Y3InN4 [R-3m], -0.8% axial strain in the [0001] direction by DFT-LDA -> volume 13.5 Å³ per atom
WMoN2 [Pmm2], ε_biax = -2% in the (100) plane by r2SCAN meta-GGA -> volume 9.9 Å³ per atom
NiSnSb2 [R3m] by PET-OMat-S (machine-learned potential) -> volume 28.8 Å³ per atom
CoAg2Al [P3m1], -0.75% uniaxial strain along [11-20] by DFT (PBEsol) -> volume 14.5 Å³ per atom
Pd2SeTe [P-6m2], ε_biax = -1% in the (11-20) plane by PET-OMAD-S (machine-learned potential) -> volume 19.4 Å³ per atom
HfIrGe2Si2 [C2], at 5 GPa by r2SCAN meta-GGA -> volume 15.0 Å³ per atom
TiSnSe4 [Imma] by DFT-LDA -> volume 23.8 Å³ per atom
rutile (titanium dioxide), ε_biax = +0.5% in the (001) plane by r2SCAN+D3(BJ) -> volume 10.4 Å³ per atom; vs experiment: unstrained TiO2 (P42/mnm): volume = 10.41 Å³/atom (diffraction)
Sn2CTe6 [C222] by DFT (PBE) -> volume 44.8 Å³ per atom
AsTe [Fm-3m], ε_biax = -0.5% in the (001) plane by revTPSS -> volume 25.1 Å³ per atom
ZrMoN2 [P-3m1], external pressure of 7.5 GPa by AM05 -> volume 10.6 Å³ per atom
InGaPAs [Pmm2] by PET-OMat-S (machine-learned potential) -> volume 25.1 Å³ per atom
VNbSe4 [P21/c] by DFT (PBEsol) -> volume 19.9 Å³ per atom
W5S6Se4 [Cm], -0.8% biaxial strain in the (001) plane by r2SCAN+D3(BJ) -> volume 18.8 Å³ per atom
In5Al3P8 [R3m], R3m-type order, 25% pairs of dissimilar atoms by DFT (PBEsol) -> volume 23.5 Å³ per atom
NaLiTaNbO6 [R3], ε_biax = -1.6% in the (0001) plane by PET-OMAD-S+D3(BJ) (machine-learned potential) -> volume 10.8 Å³ per atom